- AlZnIrTi in F$\bar{4}$3m, No. 216: rVV10 (remark: doubtful: the gap is so narrow that the bands may be inverted) hole conductivity effective mass (directional harmonic mean) 0.637 m_e
- ZnMg$_{3}$SeTe$_{3}$ in Cm, No. 8: hybrid DFT (HSE06) cell parameter a 14.69 angstrom, unit-cell parameter b 4.422 angstrom, cell length c 7.664 angstrom, theoretical density 4.061 g/cc, mean nearest-neighbour (NN) spacing 2.644 angstrom, lattice angle β of the conventional cell 99.75 °
- Pd9InSb2 in P-3m1: DFT (LDA) density of states within about 0.4 eV of the Fermi energy 0.367 states/eV per atom
- AlTlLi$_{2}$Se$_{2}$S$_{2}$ in C2, No. 5: r²SCAN+rVV10 CBM effective mass 0.24 m_e
- AlGa$_{3}$InP$_{5}$ in Imm2, No. 44: PET-OMat-S (machine-learned potential) incompressibility 73 GPa
- NbSi3C4 in Cm: hybrid DFT (HSE06) formation enthalpy 0.03 eV atom⁻¹
- wurtz-stannite Cu$_{2}$ZnSiS$_{4}$: DFT (PBEsol) static dielectric constant 9.7
- PbCd$_{4}$STe$_{4}$ in R3m, No. 160, keeping the Cd$_{4}$HgSTe$_{4}$ lattice: DFT (r2SCAN) mean nearest-neighbour (NN) spacing 2.730 angstrom, Pb-site bond length averaged over the 4 nearest neighbours 3.064 angstrom
- Al$_{2}$CdSeTe$_{3}$ in P1, No. 1, ε_[010] = +3%, uniaxial: DFT (r2SCAN) frequency of the lowest Γ-point optical mode (negative values denote imaginary frequencies) 52.80 cm^-1, mean clamped-ion dielectric constant 6.653, directionally averaged long-wavelength refractive index 2.579
- PbTiZrO$_{2}$ in Cmcm, No. 63: HSE12s (remark: doubtful: the cell isn't fully relaxed) theoretical band gap E$_{g}$ 0.00 eV
- Ge$_{3}$As$_{4}$ in Fd$\bar{3}$m, No. 227: DFT (r2SCAN) mean atomic volume 22.2 A^3/atom
- Zr3AgAu5Al3 in Imm2: EAM (force field) arithmetic mean of the Voigt and Reuss shear moduli 15.10 GPa, Hill-averaged Young's modulus 43.24 GPa, Poisson's ratio ν$_{H}$ in the Hill approximation 0.431, longitudinal sound speed in the polycrystalline material 3.477 km/s, polycrystalline transverse sound velocity 1.209 km/s, elastic Debye temperature θ$_{D}$ 152.3 K
- Al$_{2}$La$_{2}$O$_{2}$Se$_{3}$S in Pmc2$_{1}$, No. 26: HISS theoretical band gap E$_{g}$ 2.89 eV
- Zr2RuIn in P4/mmm, at 16 GPa: WC mean atomic volume 17.6 A^3/atom
- In$_{3}$NPAs in P3m1, No. 156, P = 2 GPa: DFT (PBEsol) mean atomic volume 22.1 A^3/atom
- Au$_{2}$HfSr in P4/mmm, No. 123, keeping the SrHfPd$_{2}$ lattice: DFT (r2SCAN) frequency of the lowest Γ-point optical mode (negative values denote imaginary frequencies) 75.45 cm^-1
- TaNbCu3Ru3 in No. 99, on the lattice of TaNbCu3Al3: PET-OMAD-S (machine-learned potential) frequency of the lowest Γ-point optical mode (negative values denote imaginary frequencies) 89.62 cm^-1
- AlWNbTi in P4mm, No. 99: DFT (r2SCAN) mean atomic volume 16.5 A^3/atom
- ZnAg$_{2}$SiS$_{3}$Se in Cm, No. 8: hybrid DFT (HSE06) mean atomic volume 21.8 A^3/atom
- thortveitite-type Sc$_{2}$Ge$_{2}$O$_{7}$: SevenNet-l3i5 (machine-learned potential) mean atomic volume 12.9 A^3/atom
- YCaSeS in R3m, No. 160, under +1.2% shear between [0001] and [1$\bar{1}$00]: DFT (r2SCAN) density of states within about 0.2 eV of the Fermi energy 0.349 states/eV per atom, Fermi-surface average of v$_{F}$ 6.260 10⁵ m/s, strain energy 0.648 meV per atom, shear stress τ 0.745 GPa
- In2GaP3 in I-4m2, at 2 GPa: PBEsol0 theoretical band gap E$_{g}$ 2.32 eV
- SrAgPtSi2 in I-4m2: DFT (PBEsol) frequency of the lowest Γ-point optical mode (negative values denote imaginary frequencies) 74.67 cm^-1, 300 K lattice-scattering resistivity in the basal plane 25.66 μΩ-cm, c-axis ρ$_{e}$-ph at 300 K 16.33 μΩ-cm, total EPC strength λ 0.486, electronic MFP λ$_{e}$ (T = 300 K) 6.615 nm
- AuFrSe in Cmcm, No. 63: DFT (LDA) hole conductivity effective mass (directional harmonic mean) 0.209 m_e
- V3MoS5Se3 in P3m1, on the lattice of W3MoS5Se3: HISS magnetic moment 0.25 Bohr magnetons per atom
- CsBiIn2Br6 in R3: HISS incompressibility 12 GPa
- V$_{2}$ZrC in P6$_{3}$/mmc, No. 194: SCAN+rVV10 (remark: doubtful: it includes the strain energy of another functional's geometry) formation enthalpy -0.28 eV atom⁻¹
- TaLiNa$_{2}$S$_{4}$ in P$\bar{4}$2m, No. 111: DFT (r2SCAN) cell parameter a 6.880 angstrom, cell length c 6.099 angstrom, theoretical density 2.083 g/cc, mean nearest-neighbour (NN) spacing 2.446 angstrom
- Al$_{2}$Co$_{3}$Mg in P4/mmm, No. 123: SCAN+rVV10 (remark: doubtful: it includes the strain energy of another functional's geometry) formation enthalpy -0.39 eV atom⁻¹
- rock-salt HfN in Fm$\bar{3}$m, No. 225: DFT (r2SCAN) density of states within about 0.2 eV of the Fermi energy 0.296 states/eV per atom, Fermi-surface average of v$_{F}$ 11.14 10⁵ m/s, free-carrier plasma energy averaged over all directions 9.321 eV, direction-averaged resistivity scaling figure of merit (ρ$_{0λ}$) 6.600 10⁻¹⁶ Ω m²; vs measured: HfN (Fm-3m): plasma energy = 7.3 eV (film, 295 K, Drude-Lorentz fit to published optical spectra)
- Nb2Mn3Si in R-3m: DFT (PBEsol) incompressibility 238 GPa
- RuAg$_{2}$Br$_{6}$ in Fm$\bar{3}$m, No. 225, keeping the K$_{2}$RuBr$_{6}$ lattice: PBEsol+SOC density of states within about 0.2 eV of the Fermi energy 0.490 states/eV per atom, maximum spin magnetic moment on a single atom 1.306 Bohr magnetons, maximum absolute local orbital moment 0.162 Bohr magnetons